Calculated properties

Crystal	Space group	System	experimental value	Method	Result
beta1-Cu3Al	-	-	-	r²SCAN	atomic volume 12.1 A^3/atom
Ta2W3C4	#194	-	-	r²SCAN	magnetic moment per atom 0.00 μ_B/atom
CsRb2YF6	P-31c	-	-	HSE06	theoretical Eg (direct) 8.00 eV
YMn6AlGe5	#187	-	-	r²SCAN	atomic volume 15.2 A^3/atom
AlSb2Se2Br5	P-1	-	-	r2SCAN+D4	enthalpy of formation -0.77 eV/atom
perovskite SrGeO3	-	-	SrGeO3 (C2/c): volume 15.91 Å³/atom (293 K, diffraction)	HSE06	atomic volume 10.9 A^3/atom
LaWN3	#33	-	-	r²SCAN	enthalpy of formation -1.21 eV/atom
ZnCo2O4	Fd-3m	pH: 14, window: concentration	-	a Pourbaix diagram (r2SCAN, with tabulated energies of ions and oxides)	largest thermodynamic driving force for aqueous decomposition at pH 14 over the 0.6 to 1.5 V potential window 0.00 eV/atom; maximum fraction of atoms other than O and H dissolved or released as gas at pH 14 between 0.6 and 1.5 V 0.0 %; V(O-containing solid products)/V(parent) at maximum ΔG_pbx over 0.6 to 1.5 V, pH 14 0.0; log10 of its highest solubility in mol/kg at pH 14 from 0.6 to 1.5 V -6
MgRuIrSi	#216	-	-	r²SCAN	bulk modulus 228 GPa
TlCdI3	#62	-	-	PBE	enthalpy of formation -0.61 eV/atom
LiGdPb6	#194	-	-	r²SCAN	atomic volume 28.5 A^3/atom
Li3AuC4	C2/m	-	-	G0W0 from r2SCAN, before the exciton	theoretical G0W0 band gap without excitonic effects 4.35 eV
TlAlF4	#123	-	-	HSE06	theoretical band-gap energy 5.48 eV
Sm3NiAl3Ge2	#189	-	-	r²SCAN	atomic volume 20.2 A^3/atom
LiEuAs	#194	-	-	PBE	max. atomic moment 6.81 μB; volume magnetization μ0M 1.23 T; absolute spin polarisation at the Fermi level 100 %; ferromagnetic stabilization energy relative to the lowest competing magnetic order 20 meV per magnetic atom
Cs2FeCrS4	#44	-	-	r²SCAN	mass per unit volume 3.48 g/cc; formation energy with respect to competing phases 5 meV/atom; cohesive energy 3.83 eV/atom